orthorhombic ordered Sn₀.₂₅Si₀.₇₅O₂ (Cmmm, no. 65) by PET-OMat-S (machine-learned potential) → average volume per atom 9.1 A^3/atom
GaP by DFT-PBEsol → average volume per atom 20.1 A^3/atom [measured: volume 20.24 Å³/atom (diffraction)]
hexagonal FeB₂ (P6/mmm, no. 191), -2.4% uniaxial strain along [0001] by DFT-PBEsol → average volume per atom 7.0 A^3/atom [measured: unstrained FeB2 (P6/mmm): volume 8.12 Å³/atom (diffraction)]
rhombohedral Zr₃HfCN₃ (R3m, no. 160), +1.2% biaxial strain in the (0001) plane by DFT-PBE → average volume per atom 12.5 A^3/atom
CoPt2NiSi4 (Pm) by PET-OMat-S (machine-learned potential) → average volume per atom 13.6 A^3/atom
tetragonal Bi (P4/nmm, no. 129), at 1 GPa by optB88-vdW → average volume per atom 34.3 A^3/atom [measured: Bi (R-3m) at ambient pressure: volume 35.38 Å³/atom (diffraction)]
hexagonal FeMnAs (P6̄2m, no. 189), -1.5% biaxial strain in the (10-10) plane by DFT-PBE → average volume per atom 12.9 A^3/atom [measured: unstrained FeMnAs (P-62m): volume 13.38 Å³/atom (diffraction)]
4H-SiC (P6₃mc, no. 186), started as P63mc (form 1) by DFT-PBEsol → average volume per atom 10.5 A^3/atom [measured: SiC (R3m): volume 10.34 Å³/atom (diffraction)]
L21 InMnNi₂ by DFT-PBEsol → average volume per atom 13.2 A^3/atom [measured: volume 13.96 Å³/atom (diffraction)]
monoclinic Ta₆CP₅ (P2/m, no. 10) by DFT-PBEsol → average volume per atom 15.1 A^3/atom
Pb2SnTiO6 (Pmm2) by MACE-MPA-0 (machine-learned potential) → average volume per atom 13.7 A^3/atom
Cd2AsBr (P3m1) by DFT (LDA) → average volume per atom 28.8 A^3/atom
CuPt-ordered GaP₀.₅As₀.₅ by MACE-MPA-0+D3(BJ) (machine-learned potential) → average volume per atom 21.5 A^3/atom
LiAlO2 (I41/amd) by TPSS → average volume per atom 7.9 A^3/atom [measured: LiAlO2 (P41212): volume 10.52 Å³/atom (diffraction)]
tetragonal SnHfLaKO₆ (P4mm, no. 99), +1.2% biaxial strain in the (001) plane by DFT-PBEsol → average volume per atom 13.7 A^3/atom
hexagonal WHfN₂ (P6̄m2, no. 187) by PET-OMAD-S (machine-learned potential) → average volume per atom 10.6 A^3/atom
tetragonal NiPtSi₂ (P4mm, no. 99), +3% uniaxial strain along [100] by DFT-PBEsol → average volume per atom 13.0 A^3/atom
Cu by DFT-PBEsol → average volume per atom 11.3 A^3/atom [measured: volume 11.81 Å³/atom (diffraction)]
hexagonal AlCr₆SiC₄ (P6̄m2, no. 187) by PET-OMat-S (machine-learned potential) → average volume per atom 10.1 A^3/atom
trigonal ordered In₀.₅Ga₀.₅Sb (P3m1, no. 156) by PET-OMat-S+D3(BJ) (machine-learned potential) → average volume per atom 32.0 A^3/atom
orthorhombic NiPdCoFe₃ (Amm2, no. 38), +0.75% uniaxial strain along [001] by EAM (force field) → average volume per atom 12.1 A^3/atom
monoclinic Al₃YN₄ (Pm, no. 6) by PET-MAD-S 1.6+D3(BJ) (machine-learned potential) → average volume per atom 12.1 A^3/atom
Au4InBi (R3) by PET-OMat-S (machine-learned potential) → average volume per atom 21.3 A^3/atom
cubic CoTi (Pm3̄m, no. 221), at 4 GPa by RPBE → average volume per atom 13.3 A^3/atom
hexagonal Lu (P6₃/mmc, no. 194), at 2 GPa by vdW-DF2 → average volume per atom 28.8 A^3/atom [measured: Lu (P63/mmc) at ambient pressure: volume 29.69 Å³/atom (diffraction)]
PdSe2 (Pa-3), +1.5% biaxial strain in the (110) plane by DFT (LDA) → average volume per atom 19.1 A^3/atom [measured: unstrained PdSe2 (Pbca): volume 21.20 Å³/atom (diffraction)]
tetragonal PVO₃ (P4mm, no. 99), at 5 GPa by DFT-PBE → average volume per atom 11.7 A^3/atom
InAs, +1% biaxial strain in the (001) plane by PBE+D3 → average volume per atom 29.4 A^3/atom [measured: unstrained InAs (F-43m): volume 27.79 Å³/atom (diffraction)]
cubic Au₈Ca₃ (Im3̄m, no. 229), at 3 GPa by MACE-MPA-0 (machine-learned potential) → average volume per atom 22.0 A^3/atom
orthorhombic Ge₂SnSe₂Te (Imm2, no. 44) by DFT-PBEsol → average volume per atom 24.9 A^3/atom
zinc-blende GaAs (F-43m) by DFT (LDA) → average volume per atom 22.3 A^3/atom [measured: volume 22.59 Å³/atom (diffraction)]
orthorhombic TiBaO₃ by PET-OMAD-S+D3(BJ) (machine-learned potential) → average volume per atom 12.4 A^3/atom [measured: volume 12.87 Å³/atom (diffraction)]